Calculated properties

monoclinic Lu2O3 in C2/m
functional: HISS
calculated smallest direct gap: 6.562 eV
measured: Lu2O3 (cubic, Ia-3): band gap 5.8 eV

(010) BaAg2GeS4 surface in I222, t_film = 10.3 Å
functional: HISS
calculated smallest direct gap: 2.652 eV

Rb4GaI5 in I4
functional: SG4
calculated smallest direct gap: 3.334 eV

(100) BaCa3Pd surface in I4mm, t_film = 5.7 Å
functional: PBEsol
remark: doubtful: the gap is so narrow that the bands may be crossed or inverted
calculated smallest direct gap: 0.077 eV

KLi2AcBi2 in P-3m1
functional: HSE06
calculated smallest direct gap: 1.316 eV
harmonic mean of the directional hole effective masses: 0.208 m_e

(100) Zn5SSe2Te2 surface in I-4m2, t_film = 4.1 Å
functional: HISS+SOC
calculated smallest direct gap: 2.970 eV

Rb2PdI6 in I4/m, (101) surface, 6.3 Å film
functional: LAK
calculated smallest direct gap: 0.879 eV

(100) In4AlP3Sb2 surface in I-4m2, t_film = 6.4 Å
functional: BEEF-vdW
calculated smallest direct gap: 0.644 eV

GaPbIO6 in P312, (11-20) surface, 5.2 Å film
functional: HSEsol
calculated smallest direct gap: 3.871 eV

Tl2Se5, film, in (010) orientation,, thickness of about 12 Å, with substitution of the outermost Se by Te
functional: HISS+SOC
calculated smallest direct gap: 1.081 eV

(11-20) In3AlAs2Sb2 surface in P3m1, t_film = 4.4 Å
functional: HSE06
calculated smallest direct gap: 2.251 eV

Pd2S3 in Pmmn, 2D form, 2-layer
functional: HISS
calculated smallest direct gap: 1.811 eV

CaYO2Cl in C2/m, (010) surface, 5.9 Å film
functional: HSE06
calculated smallest direct gap: 4.696 eV

(010) Cs2TlAs surface in Amm2, t_film = 11.2 Å
functional: HSE12
calculated smallest direct gap: 0.697 eV

InGa3P3As in R3m
functional: HISS
calculated smallest direct gap: 1.494 eV

HgZn2Se2Te in P3m1, (11-20) surface, 4.2 Å film
functional: HSE06
calculated smallest direct gap: 2.691 eV

(11-20) PbHfO3 surface in R-3, t_film = 11.3 Å
functional: HSE06
calculated smallest direct gap: 4.501 eV
measured: bulk PbHfO3 (perovskite, Pbam): band gap 3.4 eV (optical measurement)

(100) PtGaS surface in P21, t_film = 11.0 Å
functional: HISS
calculated smallest direct gap: 0.968 eV

Hf2S3Se in Pm, 2D form, 2-layer
functional: rVV10
calculated smallest direct gap: 0.957 eV

CsAgSe4 in P212121, (010) surface, 8.9 Å film
functional: HSE06
remark: doubtful: the cell's symmetry or starting geometry may have kept it from a lower structure
calculated smallest direct gap: 1.010 eV
measured: bulk CsAgSe4 (P212121): band gap 1.63 eV (optical diffuse reflectance)

PtSnMoS6 in P312, 2D form, layer count 1
functional: LDA
calculated smallest direct gap: 0.544 eV

(11-20) LaLuO3 surface in P63/mmc, t_film = 7.6 Å
functional: HSE06
calculated smallest direct gap: 4.019 eV
measured: LaLuO3 (Pnma): optical gap 5.6 eV (at an unstated temperature, on a single crystal)

Mo3S3SeTe2 in Cm
functional: HSE12s
calculated smallest direct gap: 1.380 eV
harmonic mean of the directional hole effective masses: 0.941 m_e

La2CoAlO6 in R-3
functional: r2SCAN
calculated smallest direct gap: 1.767 eV

GeSiO4 in P-421m
functional: r2SCAN
calculated smallest direct gap: 3.888 eV

(100) TlSe-type InGaTe2 surface in I4/mcm, t_film = 12.4 Å
functional: r2SCAN+rVV10
calculated smallest direct gap: 0.328 eV

Cd2SeTe in I-42d
functional: HSEsol
calculated smallest direct gap: 1.274 eV

Pb4SnSSe4 in I4/m
functional: revTPSS
calculated smallest direct gap: 0.175 eV

Sc2S3 in Fddd
functional: HSE06
calculated smallest direct gap: 2.038 eV
measured: band gap 2.8 eV

Cd6Se5Te in P31m
functional: r2SCAN
calculated smallest direct gap: 1.039 eV

YFBr2 in P63/mmc, sheet, 3 layers
functional: HSE12s
calculated smallest direct gap: 5.284 eV

(010) Ca4PBr5 surface in C2/m, t_film = 4.2 Å
functional: HSE06
calculated smallest direct gap: 2.555 eV